DFT results

vacancy-ordered double perovskite Cs2SnCl6; PBEsol (remark: without LO-TO splitting); ω_max(Γ) 292 cm-1; vs lab value: highest zone-centre phonon = 308 cm⁻¹ (vacancy-ordered double perovskite, powder, Raman spectroscopy)
In4N3Sb (Pm, #6); GFN1-xTB (tight binding) (remark: doubtful: it relaxed to a cell whose proportions differ from the given one's by over 8%; without LO-TO splitting); ω_max(Γ) 438 cm-1
Rh2Al3 (P-3m1, #164); MACE-MPA-0 (machine-learned potential) (remark: without LO-TO splitting); ω_max(Γ) 321 cm-1
TaSTe (F-43m); PET-OMAD-S (machine-learned potential) (remark: without LO-TO splitting); ω_max(Γ) 393 cm-1
Ta2TiCo9 (P-3m1, #164), (0001) in-plane biaxial strain of -1.5%; EAM (force field) (remark: without LO-TO splitting); ω_max(Γ) 363 cm-1
SrHg2Si2 (I4/mmm, #139); r²SCAN (remark: without LO-TO splitting); ω_max(Γ) 214 cm-1
ordered Hf0.25Ti0.75N (Pmmm, #47); r²SCAN (remark: without LO-TO splitting); ω_max(Γ) 605 cm-1
CuAu2Zn3 (P4/mmm, #123); HSE06 (remark: without LO-TO splitting); ω_max(Γ) 180 cm-1
ordered In0.5Ga0.25Al0.25Se (C2, #5), (001) in-plane biaxial strain of +1.5%; r²SCAN (remark: without LO-TO splitting); ω_max(Γ) 359 cm-1
La2AuCu (P4/mmm, #123); PBEsol (remark: without LO-TO splitting); ω_max(Γ) 108 cm-1
rock salt SrO (Fm-3m, #225), uniaxial [111] strain of -2.4%; LDA (remark: without LO-TO splitting); ω_max(Γ) 226 cm-1; vs lab value: unstrained SrO (Fm-3m): highest zone-centre phonon = 224.2 cm⁻¹ (TO mode)
Sc3Ni2Hg (P4/mmm, #123); r²SCAN (remark: without LO-TO splitting); ω_max(Γ) 252 cm-1
SrSnC (P4/nmm, #129); HSE06 (remark: without LO-TO splitting); ω_max(Γ) 716 cm-1
ordered Ba0.8Ca0.2Te (I4/mmm, #139), +2.4% (110) biaxial strain, out-of-plane dimension fixed; PBEsol (remark: without LO-TO splitting); ω_max(Γ) 150 cm-1
ordered Si0.5Ge0.5 (R-3m, #166), (11-20) in-plane biaxial strain of +2%; GFN1-xTB (tight binding) (remark: without LO-TO splitting); ω_max(Γ) 417 cm-1; vs lab value: Si0.5Ge0.5 (diamond-type random alloy, Fd-3m): highest zone-centre phonon = 490 cm⁻¹ (film, 300 K, Raman scattering)
AlZn2SbSO5 (P1, #1); PBEsol (remark: without LO-TO splitting); ω_max(Γ) 677 cm-1
Ag2In (Cmcm, #63), +1.5% (001) biaxial strain, out-of-plane dimension fixed; r²SCAN (remark: doubtful: the k-mesh, or the interpolation on it, may be too coarse; without LO-TO splitting); ω_max(Γ) 151 cm-1
Pt2NiGa (P4/mmm, #123); HSE06 (remark: doubtful: the run may have ended in a false, metastable or unconverged electronic or spin state; without LO-TO splitting); ω_max(Γ) 225 cm-1
Zr5Ru3 (P4/mmm, #123); MACE-MPA-0 (machine-learned potential) (remark: without LO-TO splitting); ω_max(Γ) 221 cm-1
CsCd4Bi3 (P4/mmm); PBEsol (remark: without LO-TO splitting); ω_max(Γ) 121 cm-1
L12 TiAl3 (Pm-3m); PBEsol (remark: without LO-TO splitting); ω_max(Γ) 353 cm-1
Ta2WSi6 (C222, #21); PBEsol (remark: without LO-TO splitting); ω_max(Γ) 429 cm-1
In5N4As (I-4m2); PET-OMAD-S (machine-learned potential) (remark: without LO-TO splitting); ω_max(Γ) 524 cm-1
HgSnSe (Cmme, #67), (001) in-plane biaxial strain of -2%; rVV10 (remark: without LO-TO splitting); ω_max(Γ) 129 cm-1